First-principles data

Crystal, Space group, System, Theory, Remark, Calculated energy gap [eV], measured
tetragonal ordered Ba₀.₅Sr₀.₅TiO₃, I4mm, -, hybrid DFT (HSE06), -, 3.2, "Ba0.5Sr0.5TiO3 (alloy, Pm-3m): optical gap = 3.2 eV (film, spin-coated at 8000 rpm on Si, annealed at 850 C, Tauc plot from reflectance)"
tetragonal Ti₂Ag, I4/mmm, on the lattice of Zr2Ag, AM05, -, 0.0, -
TaVO5, Pmn21, "+1.6% biaxial strain in the (010) plane, other dimensions held", PBE0+D3(BJ), -, 3.9, -
monoclinic ordered LiTa₀.₅Nb₀.₅O₃, C2, -0.75% biaxial strain in the (001) plane, HSE06@PBE, -, 5.8, -
rhombohedral Sb₁₆Te₃, R3̄m, -, DFT-LDA, -, 0.0, -
tetragonal AuTlSe₂, I4̄m2, on the lattice of AgTlSe2, DFT-LDA, -, 0.0, -
NaAsF6, Fm-3m, -, GW (G₀W₀@PBE), -, 10.8, -
trigonal WTi₃Se₃Te₅, P3m1, on the lattice of WMo3Se3Te5, r²SCAN+rVV10, -, 0.0, -
tetragonal ordered W₀.₅Mo₀.₅O₃, P4mm, -, HSEsol, -, 1.1, -
orthorhombic Pt₁₀In₂CSe, Pmmm, -, LDA (VWN), -, 0.0, -
trigonal LiAgB₂H₈, P3m1, -, WC, -, 3.5, -
monoclinic ordered Sn₀.₅Ge₀.₂₅Si₀.₂₅, Cm, +1.6% uniaxial strain along [100], RPBE, -, 0.0, -
monoclinic Si₅Ge₇, Cm, at 2 GPa, GFN1-xTB (tight binding), doubtful: the gap is so narrow that the bands may be crossed or inverted, 0.0, -
ordered MoS₁.₅Te₀.₅, -, "two-dimensional crystal, +1.5% biaxial strain in its plane", DFT (PBEsol), -, 1.4, -
rhombohedral ordered In₀.₂Al₀.₈P₀.₆As₀.₄, R3m, +1.6% biaxial strain in the (0001) plane, DFT (r2SCAN), -, 1.8, -
monoclinic ordered Ti₀.₅Zr₀.₅Te₂, P2/m, -2.4% uniaxial strain along [010], DFT-LDA, -, 0.0, -
tetragonal cadmium diphosphide, I4₁22, on the lattice of CdAs2, DFT (r2SCAN), -, 0.6, unstrained CdP2 (phase not stated): band gap = 2.02 eV
HfSnS2Se2, C2, -, DFT (PBEsol), -, 1.0, -
hexagonal BeY₂As₂Te, P6̄m2, on the lattice of BeLa2As2Te, hybrid DFT (HSE06), -, 1.8, -
rhombohedral ordered PbS₀.₅Se₀.₅, R3̄m, -, mBJ, -, 1.1, "PbS0.5Se0.5 (alloy, Fm-3m): band gap = 0.33 eV (300 K)"
rhombohedral Zn₃InAlO₆, R3m, +0.5% biaxial strain in the (0001) plane, HSEsol, -, 3.0, -
fluorite-type CrO2, Fm-3m, -, HSEsol, -, 0.9, -
orthorhombic MgAgN, Pnma, -1.6% uniaxial strain along [100], DFT (PBEsol), -, 0.0, -
α-sodium metavanadate, -, "+1% biaxial strain in the (100) plane, other dimensions held", DFT (r2SCAN), -, 3.6, "unstrained NaVO3 (C2/c): band gap = 3.1 eV (powder, 295 K, diffuse reflectance)"